Formula	Space group	Case	Theory	Remark	Result	measured
GaAlBi2	P-4m2	+4.5% shear strain between [100] and [001]	SevenNet-0 (machine-learned potential)	without LO-TO splitting	maximum zone-center phonon frequency (no LO-TO splitting) 257 cm^-1	-
NiSnO2Cl2	-	sheet	revPBE	-	calculated bandgap 0.00 eV	-
SnSiO3	P2/c	-	r²SCAN	-	atomic volume 13.3 Å³/atom	-
Cd3MgO4	P3m1	+0.5% [0001] uniaxial strain	PBE	-	calculated direct band gap 0.176 eV	-
W3Hf2N5	P-6m2	-	PBE	-	atomic volume 11.0 Å³/atom	-
W5N6	P6_3/mcm	-	LDA	doubtful: it includes the strain energy of another functional's geometry	E_form -0.85 eV per atom	-
pyrite-type RuS2	Pa-3	-	GLLB-SC	-	calculated bandgap 1.65 eV	band gap = 1.3 eV
GeSi2N4	Cc	biaxially strained by +2% in the (001) plane, cell otherwise fixed	HSE06@PBE	-	calculated bandgap 4.31 eV	-
VTa3C4	C2/m	-	PW91	-	density of states within about 0.2 eV of the Fermi energy 0.429 states/eV per atom	-
SnSi2	I4/mmm	-	PET-OMat-S (machine-learned potential)	-	atomic volume 19.8 Å³/atom	-
Cs4SeS4	P-43m	-	PET-MAD-S 1.6 (machine-learned potential)	-	E_form -0.88 eV per atom	-
stannite CoCu2SiS4	-	+1.6% equibiaxial strain in (001)	r²SCAN	-	maximum local spin moment 2.369 μB; elastic strain energy 2.890 meV/atom; average in-plane stress (tensile positive) 1.771 GPa	-
C15 ZrMo2	Fd-3m	+1.6% biaxial strain in the (001) plane	PET-OMat-S (machine-learned potential)	-	lowest zone-center optical phonon frequency (negative if imaginary) 158.2 cm^-1	-
tetragonal FeBiO3	-	-1.5% equibiaxial strain in (001)	rev-vdW-DF2	-	maximum local spin moment 3.639 μB; elastic strain energy 4.185 meV/atom; average in-plane stress (tensile positive) -3.311 GPa	unstrained FeBiO3 (rhombohedrally distorted perovskite, R3c): ordered moment = 4.11 μB (single crystal, for Fe)
ZrHf3O8	P-4m2	-2.4% equibiaxial strain in (001)	PBE	-	unit-cell parameter a 3.511 Å; cell length c 10.61 Å; mass density 9.584 g/cc; ⟨dNN⟩ 2.043 Å; shortest Hf–neighbor distance in the first coordination shell 2.040 Å; maximum first-shell bond length around hafnium 2.041 Å	-
Sn2ZrBa3O9	P4/mmm	-	r²SCAN	-	hole conductivity effective mass (directional harmonic mean) 1.822 mₑ	-